DFT results

* ScSb₂Se₂S₂Br (C2/m, #12), uniaxially strained by +1% along [010]: HSE06+D3(BJ) calculated Eg (direct) 1.821 eV, elastic strain energy 0.619 meV per atom, stress along the uniaxial loading direction (positive for tension) 0.823 GPa
* Y₂Sc₂AlN₅ (R3m, #160), uniaxially strained by +2% along [11̄00]: GW (G₀W₀@r2SCAN) calculated Eg (direct) 1.772 eV
* InScGaY₂N₅ (Cm, #8): HSE06 calculated Eg (direct) 3.019 eV
* NaCdPO₄ (I4̄, #82), (100) biaxial strain, ε = +3%: r²SCAN calculated Eg (direct) 4.060 eV
* Mg₂SSe (R3̄m, #166), (0001)-plane biaxial strain: -3%, cell clamped out of plane: HSE06 calculated Eg (direct) 3.828 eV
* MgZnC₄N₄S₄ (I4̄, #82): evGW@r2SCAN calculated Eg (direct) 7.787 eV
* Mg2HfO4 (Imma): HISS+SOC calculated Eg (direct) 6.867 eV
* In₇AlP₈ (F4̄3m, #216): HSE06 calculated Eg (direct) 1.712 eV, harmonic mean of the directional hole effective masses 0.219 m₀
* Cd₂HgZn₃Te₆ (P3m1, #156): HSE06 calculated Eg (direct) 1.236 eV
* MgO (P3m1, #156), at the lattice parameters of ZnO: HSE06 calculated Eg (direct) 5.239 eV [experiment: unstrained MgO (rock-salt, Fm-3m): band gap = 8.0 eV (approximate value)]
* Ga₂Al₂As₃Sb (C2, #5), (001)-plane biaxial strain: -3%, cell clamped out of plane: HSE06 calculated Eg (direct) 1.542 eV, elastic strain energy 24.00 meV per atom, average in-plane normal stress (+ tensile, − compressive) -5.589 GPa
* LiInS2 (P-3m1): SCAN0 calculated Eg (direct) 4.421 eV [experiment: LiInS2 (Pna21): band gap = 3.6 eV]
* MgTe (F-43m), +1.6% biaxial strain in the (001) plane: mBJ calculated Eg (direct) 3.361 eV [experiment: unstrained MgTe (F-43m): band gap = 3.5 eV (quoted in the Experimental column of Table 1)]
* SnCd₄Se₅ (I4̄, #82), (001) biaxial strain, ε = +3%: B3LYP calculated Eg (direct) 2.472 eV
* CdSiN₂ (I4̄2d, #122), (001) biaxial strain, ε = -2.25%: HSE06 calculated Eg (direct) 3.755 eV
* Rb6OTe2 (P-3m1), on the lattice of Cs6OTe2: PBEsol+D4 calculated Eg (direct) 1.314 eV